DFT results

formula  symmetry  system  method  remark  result  experiment
Cs2GeCl5Br  I4mm  +3% uniaxial strain along [001]  DSH  -  calculated direct band gap 5.260 eV  -
orthorhombic SrPdCoAl5  Imm2, no. 44  -  PBEsol  -  lowest ω_opt(Γ) (< 0 if imaginary) 90.40 1/cm  -
tetragonal VZnGa2  I-4m2, no. 119  -  PBEsol+DMFT  -  largest lasting magnetic moment of any d shell in the paramagnetic regime 0.484 μ_B; largest instantaneous d-shell magnetic moment 1.999 μ_B; QP mass enhancement 1.450  -
orthorhombic Ir2NiCuAl6  Amm2, no. 38  -  mBEEF  doubtful: it includes the strain energy of another functional's geometry  E_form -0.66 eV per atom  -
cubic Hf6AlGaN  F-43m, no. 216  at the lattice parameters of Hf6InGaN  MVS  -  density of states within about 0.2 eV of the Fermi energy 0.790 states/eV per atom  -
MoP2  Cmc21  at 9 GPa  HSE06  -  calculated band gap Eg 0.00 eV  MoP2 (orthorhombic Cmc21) at ambient pressure: band gap 0 eV (metallic, no gap)
cubic GaSe (gallium selenide)  F-43m, no. 216  -  HSE06  doubtful: it includes the strain energy of another functional's geometry  energy relative to the I4/mmm phase 236.7 meV/atom  -
trigonal PtAl5  P-3m1, no. 164  -  MACE-MPA-0 (machine-learned potential)  -  V/N 16.2 Å3/atom  -
tetragonal Tl2PBi  I-42d, no. 122  -  PET-OMAD-S (machine-learned potential)  -  G_VRH 13.37 GPa; E_Hill 35.93 GPa; elastic constant C11 49.53 GPa; elastic constant C12 33.93 GPa; elastic constant C13 32.49 GPa; elastic constant C33 48.45 GPa  -
orthorhombic Pb2Pd3O5  Cmmm, no. 65  at a pressure of 15 GPa  PBEsol  doubtful  density of states within about 0.2 eV of the Fermi energy 0.558 states/eV per atom  -
perovskite LuGaO3  Pnma, no. 62  -  r2SCAN  -  E_form -3.00 eV per atom  -
trigonal PdNiIn2Bi  P3m1, no. 156  -  r2SCAN  -  density of states within about 0.2 eV of the Fermi energy 0.487 states/eV per atom  -
rhombohedral SiGeSb2Se6  R-3, no. 148  R-3-ordered, unlike-pair fraction 100%  LDA  doubtful: it includes the strain energy of another functional's geometry  E − E(R3 ordering) 0.255 meV/atom  -
trigonal NaGeBiTe3  P3m1, no. 156  -1% [0001] uniaxial strain  rMGGAC  -  hole effective mass mh* harmonically averaged over directions 0.566 m₀  -
tetragonal Ac2Lu4O8IBr  I4/mmm, no. 139  -  r2SCAN  -  E_form -3.38 eV per atom  -
orthorhombic TiOBr (titanium oxybromide)  Pmmn, no. 59  -  r2SCAN+rVV10  -  compression modulus 43 GPa  bulk modulus 33.7 GPa (orthorhombic layered oxyhalide, ambient-pressure phase, 300 K, synchrotron x-ray powder diffraction)
rhombohedral RbBiSTe  R3m, no. 160  -  RPA@r2SCAN  doubtful: it includes the strain energy of another functional's geometry  E_form -0.82 eV per atom  -
monoclinic Pt3Si  -  -  PET-OMat-S (machine-learned potential)  -  V/N 15.2 Å3/atom  -
trigonal Cd3SSe2  P3m1, no. 156  -  TM  -  calculated direct band gap 0.825 eV  -
rhombohedral MgVO3  R-3, no. 148  ferromagnetic order  r2SCAN+D3(BJ)-ATM  -  maximum local spin moment 0.829 μ_B  -
trigonal Fe3Co4Pt3  P3m1, no. 156  -  r2SCAN  -  theoretical density 12.76 g/cm^3; nearest-neighbor distance averaged over all atoms 2.551 angstrom; cell length a 2.653 angstrom; c-axis lattice parameter 21.10 angstrom; ⟨dNN⟩ (Pt site, 12-fold coordination) 2.664 angstrom  -
Zr2NiSi3  P63/mmc  -  revTPSS  doubtful: it includes the strain energy of another functional's geometry  E_form -0.83 eV per atom  -
hexagonal Ta2NbN3  P-6, no. 174  -  PET-OMat-S (machine-learned potential)  -  G_VRH 174.7 GPa; E_Hill 438.6 GPa; elastic constant C11 501.2 GPa; elastic constant C12 214.6 GPa; elastic constant C13 159.6 GPa; elastic constant C33 622.1 GPa  -
tetragonal TmMn2Sn2  I4/mmm, no. 139  -  PET-OMat-S (machine-learned potential)  -  V/N 20.5 Å3/atom  -
monoclinic CoNi  C2/m, no. 12  -  optB86b-vdW  -  magnetic moment per atom 1.15 μ_B/atom  CoNi (alloy, Fm-3m): saturation moment per atom 1.235 μB (magnetic induction)
orthorhombic Fe5Pt4Co  Pmmm, no. 47  -  r2SCAN  -  magnetic moment per atom 1.85 μ_B/atom  -
tetragonal FrLiHgTe2  I-4m2, no. 119  -  HSE06  -  calculated direct band gap 1.397 eV; median photon energy of the optical transitions 5.163 eV  -
tetragonal Pt2PdSi2  P4/mbm, no. 127  -  PBEsol  -  E_form -0.57 eV per atom  -
monoclinic RhCu4Al5  C2/m, no. 12  -  PBEsol  -  V/N 13.8 Å3/atom  -
hexagonal KGeP  P63mc, no. 186  -  PBEsol  -  conduction-band effective mass 0.29 m₀  -
trigonal Ti6O  P-31m, no. 162  -  optB86b-vdW  -  calculated band gap Eg 0.00 eV  -
hexagonal Y3Ni2Ag3  P-62m, no. 189  -2% (0001) biaxial strain  LDA  doubtful: the average over energy may be far from the value at the Fermi level itself, and can even change the other way  density of states within about 0.2 eV of the Fermi energy 0.702 states/eV per atom  -